Simulation summary

[r2SCAN] LaPtGa2Ge (#107): cell volume per atom = 20.1 Å³ per atom
[r2SCAN] Ti3SnH (#221): cell volume per atom = 14.5 Å³ per atom
[r2SCAN+U] Y2NiPdO6 (#14): cell volume per atom = 11.3 Å³ per atom
[r2SCAN] RbPuO(AsO4) (#15): cell volume per atom = 16.9 Å³ per atom
[r2SCAN] KTa5O13 (#57): cell volume per atom = 13.5 Å³ per atom [measured: volume = 13.38 Å³/atom (diffraction)]
[r2SCAN] Y2CoB10 (#55): cell volume per atom = 9.7 Å³ per atom
[r2SCAN] V3SnC2 (P63/mmc): cell volume per atom = 11.9 Å³ per atom
[r2SCAN] V5Rh6Si (#71): cell volume per atom = 13.4 Å³ per atom
[r2SCAN] Fr3(B12H12)I (#166): cell volume per atom = 14.9 Å³ per atom
[r2SCAN] VNiIr2 (#123): cell volume per atom = 12.9 Å³ per atom
[r2SCAN] SrSc4Al5 (#123): cell volume per atom = 21.1 Å³ per atom
[r2SCAN] TaNi3Al2 (#123): cell volume per atom = 12.5 Å³ per atom
[r2SCAN+rVV10] AgB12H12 (P-1): cell volume per atom = 9.1 Å³ per atom
[r2SCAN+U] RaFe2(P2O7)2 (P-1): cell volume per atom = 13.8 Å³ per atom
[r2SCAN] KNd(CO3)2 (#31): cell volume per atom = 13.5 Å³ per atom
[r2SCAN+U] K2ZnCoF6 (Fm-3m): cell volume per atom = 13.3 Å³ per atom
[r2SCAN] Rb2LiPbF6 (R-3m): cell volume per atom = 17.7 Å³ per atom
[r2SCAN] Ag3Au2Ga (Pmm2): cell volume per atom = 17.3 Å³ per atom
[r2SCAN+rVV10] Rb4AgI2Br (#10): cell volume per atom = 45.6 Å³ per atom
[r2SCAN] CsAlF4·2H2O (#15): cell volume per atom = 11.7 Å³ per atom
[r2SCAN] La2YFe9 (#166): cell volume per atom = 16.4 Å³ per atom
[r2SCAN] PuHO (P4/nmm): cell volume per atom = 14.1 Å³ per atom
[r2SCAN+rVV10] Ba(H2Se)(SeH)2 (#26): cell volume per atom = 20.3 Å³ per atom
[r2SCAN] K3Mg(CO3)(PO4) (Pmmn): cell volume per atom = 13.7 Å³ per atom